According to DFT (PBE), NaNCO (space group R3m) (+1.6% uniaxial deformation along [0001]) has a lowest Γ-point phonon frequency excluding acoustic modes (imaginary reported as negative) of 108.1 cm⁻¹, an average electronic part of the relative permittivity of 2.138, a static refractive index n(0) averaged over directions of 1.462 and an optical anisotropy Δn (n_e − n_o) of 0.254. When unstrained NaNCO (R3m) is measured, the refractive index is 1.39 (powder, at 589 nm, in the basal plane, grain immersion). According to DFT-LDA, MnPd3B2C2 (space group P-6m2) has a volume per atom of 9.9 A^3/atom. At the DFT (PBEsol) level, TlYTe2 (space group I4/mcm) shows an E_form of -0.82 eV per atom. At the HSEsol level, hexagonal GeO2 shows a calculated minimum direct energy gap of 5.098 eV. Experimentally, it has a band gap of 6.6 eV (hexagonal, quartz type). According to MACE-MPA-0 (machine-learned potential), TiB (space group Pnma) (+2.25% shear strain between [100] and [001]) has a ΔE vs. the undeformed cell of 2.217 meV/atom and a σ_shear of 3.010 GPa. According to SevenNet-0 (machine-learned potential), Li3SbO4 (space group I4/mmm) has an E_form of -1.83 eV per atom. According to rigid-ion Morse (force field), Al2SnO5 (space group Cmcm) (remark: without LO-TO splitting) has a maximum zone-center phonon frequency (no LO-TO splitting) of 930 cm⁻¹. According to PBE+D3(BJ), GaAlN2 (space group P3m1) (-1.5% (0001) biaxial strain) has a hole effective mass m_h* harmonically averaged over directions of 0.677 mₑ. According to DFT (PBE), CsRbAu2 (space group Fm-3m) has an E_form of -0.31 eV per atom. According to DFT (PBEsol), Hf2Si3C5 (space group R3m) has an E_form of 0.22 eV per atom. According to DFT (PBE), Ho2MnGe3 (space group P6/mmm) has a unit-cell parameter a of 8.426 Å and a c-axis lattice parameter of 3.919 Å. According to DFT (PBEsol), FeCoB2 (space group Pmn21) has a unit-cell parameter a of 2.985 Å, a cell length b of 5.215 Å, a c-axis lattice parameter of 3.924 Å, a density of 7.415 g/cm³, a mean nearest-neighbor separation of 1.952 Å and a smallest first-neighbour distance of iron of 2.106 Å. According to SevenNet-l3i5 (machine-learned potential), Hg2SeTe (space group R3m) (remark: without LO-TO splitting) has a maximum zone-center phonon frequency (no LO-TO splitting) of 150 cm⁻¹. According to DFT (PBEsol), antiperovskite Fe3ZnC has a magnetic moment per atom of 0.81 μB per atom. According to PET-MAD-S 1.6 (machine-learned potential), NbP (space group I4_1md) (+1% (100) biaxial strain) has a volume per atom of 16.2 A^3/atom. According to HSE06@PBE, zinc-blende AlAs (space group F-43m) has a calculated VBM–CBM gap of 2.09 eV. In the lab, AlAs (F-43m) shows a band gap of 2.16 eV (298 K). According to HSE06@PBE, Al4P3As (space group Amm2) has a calculated minimum direct energy gap of 2.170 eV. According to DFT (PBEsol), Ti2GaAl (space group Cmmm) (-1.5% (100) biaxial strain) has a density of electronic states g(E) within roughly 0.2 eV on either side of the Fermi level of 0.836 states/eV per atom, an average v_F of 3.264 10⁵ m/s, a ΔE vs. the undeformed cell of 6.317 meV/atom and a ⟨σ_∥⟩ (tension positive) of -3.648 GPa. At the DFT (PBE) level, HfZrN2 (space group P4/mmm) (+1.6% (001) biaxial strain) shows a lowest Γ-point phonon frequency excluding acoustic modes (imaginary reported as negative) of 166.6 cm⁻¹. At the r2SCAN meta-GGA level, In8N7Sb (space group Cm) shows a density of electronic states g(E) within roughly 0.4 eV on either side of the Fermi level of 0.074 states/eV per atom. According to PET-OMAD-S (machine-learned potential), Al3GaO6 (space group R3) has a volume per atom of 8.8 A^3/atom. According to DFT (PBE), LaPtInSi2 (space group Pmm2) (+1% uniaxial deformation along [100]) has a largest Si–ligand distance in the first coordination shell of 2.722 Å and a mean ε_trans of -0.368 %. At the MACE-MPA-0 (machine-learned potential) level, Si5CGe4 (space group Imm2) (+1.5% (001) biaxial strain) shows a lowest Γ-point phonon frequency excluding acoustic modes (imaginary reported as negative) of 73.18 cm⁻¹. At the DFT (PBE) level, Ge7Si3 (space group R3m) (at 0.5 GPa) shows a calculated minimum direct energy gap of 0.424 eV.